Simulation summary

Sr3V2O8 in R-3m / PBEsol+U+SOC / calculated width of the largest electronic gap close to E$_{F}$: 3.929 eV / calculated gap between the highest occupied and lowest unoccupied levels: 3.929 eV [experiment: band gap = 3.75 eV (powder, UV-vis diffuse reflectance)]
Cs$_{2}$NaMnH$_{6}$ in P$\bar{3}$m1 / N12-SX (remark: doubtful) / calculated width of the largest electronic gap close to E$_{F}$: 2.927 eV
AgVF$_{6}$ in P4$_{2}$/mcm, neutral vanadium-on-silver antisite, 32 atoms/cell / DD-PBE0 (remark: doubtful) / calculated width of the largest electronic gap close to E$_{F}$: 2.688 eV
Pb3SSeTe in P3m1, neutral V(Te) (site 2 of 2), 36 atoms/cell / hybrid DFT (HSE06) / calculated width of the largest electronic gap close to E$_{F}$: 0.745 eV / calculated gap between the highest occupied and lowest unoccupied levels: 0.745 eV
γ-InSe, platinum dopant on an indium site (site 2 of 2), 1 out of 14 / DFT (r2SCAN) / calculated width of the largest electronic gap close to E$_{F}$: 0.291 eV / calculated gap between the highest occupied and lowest unoccupied levels: 0.000 eV [experiment: undoped InSe (rhombohedral, R3m): band gap = 1.32 eV (indirect)]
Sc$_{2}$TiO$_{5}$ in Cmc2$_{1}$, manganese dopant on a scandium site (site 1 of 2), 1 out of 12 / hybrid DFT (HSE06) / calculated width of the largest electronic gap close to E$_{F}$: 3.359 eV / calculated gap between the highest occupied and lowest unoccupied levels: 3.359 eV / total spin moment m$_{s}$ of the cell: 4 Bohr magnetons / largest single-site spin moment (m$_{max}$): 3.479 Bohr magnetons
rutile (TiO$_{2}$), chromium dopant on a titanium site, 1 out of 8 / optB86b-vdW (remark: doubtful) / calculated width of the largest electronic gap close to E$_{F}$: 0.659 eV [experiment: undoped TiO2 (rutile, P42/mnm): band gap = 3.05 eV (crystalline)]
delafossite CuGaO$_{2}$ in R$\bar{3}$m, mercury dopant on a gallium site, 14.3% Hg doping / DFT-PBEsol / calculated width of the largest electronic gap close to E$_{F}$: 0.705 eV / calculated gap between the highest occupied and lowest unoccupied levels: 0.000 eV [experiment: undoped CuGaO2 (R-3m): band gap = 2.55 eV (powder, optical absorption)]
chalcopyrite AgGaTe$_{2}$, beryllium dopant on a gallium site, 1 out of 8 / hybrid DFT (HSE06) / calculated width of the largest electronic gap close to E$_{F}$: 1.273 eV / calculated gap between the highest occupied and lowest unoccupied levels: 0.000 eV [experiment: undoped AgGaTe2 (chalcopyrite, I-42d): band gap = 1.32 eV (300 K)]
ZrBrCl, Se substituting for Cl in a sheet, 25% Se / hybrid DFT (HSE06) (remark: doubtful) / calculated width of the largest electronic gap close to E$_{F}$: 0.644 eV
Bi4As2S3 in P-3m1 / rVV10 / calculated width of the largest electronic gap close to E$_{F}$: 0.412 eV / calculated gap between the highest occupied and lowest unoccupied levels: 0.412 eV
ordered Hg$_{0.5}$Zn$_{0.5}$S in Pmc2$_{1}$, bismuth dopant on a zinc site, 1 out of 8 / DFT (LDA) / calculated width of the largest electronic gap close to E$_{F}$: 0.927 eV / calculated gap between the highest occupied and lowest unoccupied levels: 0.000 eV
orthorhombic perovskite CdSnO$_{3}$ / DD-r²SCANH / calculated width of the largest electronic gap close to E$_{F}$: 3.450 eV / calculated gap between the highest occupied and lowest unoccupied levels: 3.450 eV [experiment: optical gap = 3.0 eV (at an unstated temperature)]
KNaMg$_{2}$P$_{2}$ in P4mm, arsenic dopant on a phosphorus site (site 2 of 2), 1 out of 8 / hybrid DFT (HSE06) / calculated width of the largest electronic gap close to E$_{F}$: 2.102 eV / calculated gap between the highest occupied and lowest unoccupied levels: 2.102 eV
Ga$_{4}$AlPSb$_{4}$ in Imm2, neutral antimony-on-gallium antisite (site 4 of 4), 30 atoms/cell / DD-RSH-CAM+SOC / calculated width of the largest electronic gap close to E$_{F}$: 0.498 eV / calculated gap between the highest occupied and lowest unoccupied levels: 0.498 eV
In$_{3}$GaAl$_{4}$P$_{8}$ in P3m1, boron dopant on an aluminum site (site 2 of 4), 1 out of 12 / mBEEF / calculated width of the largest electronic gap close to E$_{F}$: 1.265 eV / calculated gap between the highest occupied and lowest unoccupied levels: 1.265 eV
chalcopyrite CuInTe$_{2}$, gallium dopant on a copper site, 1 out of 8 / PBE0 / calculated width of the largest electronic gap close to E$_{F}$: 0.420 eV / largest single-site spin moment (m$_{max}$): 0.000 Bohr magnetons [experiment: undoped CuInTe2 (chalcopyrite, I-42d): band gap = 0.95 eV (298 K)]
ordered Mg$_{0.25}$Hg$_{0.75}$Te in Pmn2$_{1}$, neutral tellurium-on-mercury antisite (site 2 of 2), 32 atoms/cell / evGW0@PBEsol / calculated width of the largest electronic gap close to E$_{F}$: 0.644 eV / calculated gap between the highest occupied and lowest unoccupied levels: 0.644 eV
Cd6HgTe7 in P1 / TM / calculated width of the largest electronic gap close to E$_{F}$: 0.680 eV / calculated gap between the highest occupied and lowest unoccupied levels: 0.680 eV
Ga$_{2}$Al$_{5}$BAs$_{8}$ in Fmm2 / BEEF-vdW / calculated width of the largest electronic gap close to E$_{F}$: 1.199 eV / calculated gap between the highest occupied and lowest unoccupied levels: 1.199 eV
ordered Mg$_{0.375}$Cd$_{0.625}$Te in Pm / DD-PBE0 / calculated width of the largest electronic gap close to E$_{F}$: 1.921 eV / calculated gap between the highest occupied and lowest unoccupied levels: 1.921 eV
InBN$_{2}$ in I$\bar{4}$2d, phosphorus dopant on a nitrogen site, 1 out of 16 / hybrid DFT (HSE06) / calculated width of the largest electronic gap close to E$_{F}$: 2.312 eV / calculated gap between the highest occupied and lowest unoccupied levels: 2.312 eV
SnGe2SiSe8 in P2, Sb substituting for Se (next to 1 Si and 1 Sn), 1 in 16 / hybrid DFT (HSE06) / calculated width of the largest electronic gap close to E$_{F}$: 1.245 eV / calculated gap between the highest occupied and lowest unoccupied levels: 1.245 eV / total spin moment m$_{s}$ of the cell: 1 Bohr magnetons / largest single-site spin moment (m$_{max}$): 0.352 Bohr magnetons
ordered Sc$_{0.5}$Al$_{0.5}$N in P2/m, mercury dopant on an aluminum site (site 1 of 3), 1 out of 8 / rev-vdW-DF2 / calculated width of the largest electronic gap close to E$_{F}$: 0.867 eV / calculated gap between the highest occupied and lowest unoccupied levels: 0.000 eV